According to r²SCAN, orthorhombic Al₄Ti₂NiRh (No. 44) has a density of states within about 0.4 eV of the Fermi level of 0.629 states/eV per atom.

According to GGA-PBEsol, FeCo2Ga3 (P4/mmm) has an energy of formation of -0.3 eV per atom.

At the LDA level, triclinic C₁₈H₁₂ClN₃O₃ (No. 2) (at 8 GPa) shows a volume of 7 Å³ per atom. When C18H12ClN3O3 (P-1) at ambient pressure is measured, the volume is 10.51 Å³/atom (293 K, diffraction).

At the GGA-PBEsol level, tetragonal RhPd₂Fe (No. 119) shows a density of states within about 0.2 eV of the Fermi level of 1.291 states/eV per atom, a mean Fermi velocity of 2.480 10⁵ m/s, a spin polarisation near the Fermi level of 6.21 %, a largest spin moment on one atom of 3.059 μB, a magnetocrystalline anisotropy (positive for an easy axis) of -0.191 meV/atom and a magnetocrystalline anisotropy per volume (positive for an easy axis) of -2.237 MJ/m³.